Ta2Se in P4/nmm, +1% biaxial strain in the (001) plane / r2SCAN+D3(BJ) / average volume per atom: 18.9 A^3/atom [measured: unstrained Ta2Se (P4/nmm): volume 18.67 Å³/atom (diffraction)]
monoclinic O7 Sc2 Ti2 in C2/m / AM05 / average volume per atom: 13.1 A^3/atom
orthorhombic N2 Ru1 Ti1 W2 in Imm2 / DFT (r2SCAN) / average volume per atom: 11.8 A^3/atom
HfZrGe2As2 in P4mm / SevenNet-l3i5 (machine-learned potential) / average volume per atom: 18.8 A^3/atom
hexagonal HfS (hafnium monosulfide) in P6₃mc / MACE-MPA-0 (machine-learned potential) / average volume per atom: 21.0 A^3/atom
rhombohedral Hf1 Se6 Sn2 in R-3, uniaxial strain ∥ [11-20]: +1.2% / r2SCAN+D3(BJ) / average volume per atom: 26.5 A^3/atom
rhombohedral Ba1 La1 O6 Sr1 Ta1 in R3 / DFT (PBEsol) / average volume per atom: 15.4 A^3/atom
α-SrSiO3 in C2/c, +1.2% biaxial strain in the (001) plane / rigid-ion Morse (force field) / average volume per atom: 15.5 A^3/atom [measured: unstrained SrSiO3 (C2/c): volume 14.92 Å³/atom (293 K, diffraction)]
tetragonal Cu1 Mo1 Ti1 in P4/nmm, +0.75% equibiaxial strain in (100) / EAM (force field) / average volume per atom: 15.3 A^3/atom
Si in Ia-3, -2.4% biaxial strain in the (001) plane / DFT (PBEsol) / average volume per atom: 17.4 A^3/atom [measured: unstrained Si (Ia-3): volume 18.26 Å³/atom (diffraction)]
In5PAs4 in I-4m2, -1.2% biaxial strain in the (001) plane / SevenNet-l3i5+D3(BJ) (machine-learned potential) / average volume per atom: 27.7 A^3/atom
trigonal C2 S2 Ti3 Zr1 in P3m1 / r2SCAN-L / average volume per atom: 13.3 A^3/atom